Q: What does B1WC give for trigonal Hf1 S1 Se5 Sn2 (No. 156) (uniaxial strain ∥ [1-100]: +1.5%)?
A: The calculated Eg (direct) is 1.816 eV.

Task: estimate the DFT (r2SCAN) result for MnNi2Al3 (P4/mmm).
Answer: length of lattice vector a 2.820 Å, unit cell dimension c 9.363 Å, ρ 5.648 g/cc and mean nearest-neighbor separation 2.504 Å

Q: What does DFT-PBEsol give for Tl2SnSe3 (P-1)?
A: The mean atomic volume is 29.3 A^3/atom.
Experimentally, Tl2SnSe3 (Pnma) has a volume of 29.10 Å³/atom (diffraction).

Task: estimate the hybrid DFT (HSE06) result for CaRuCuSi2 (C2).
Answer: calculated band-gap energy 0.00 eV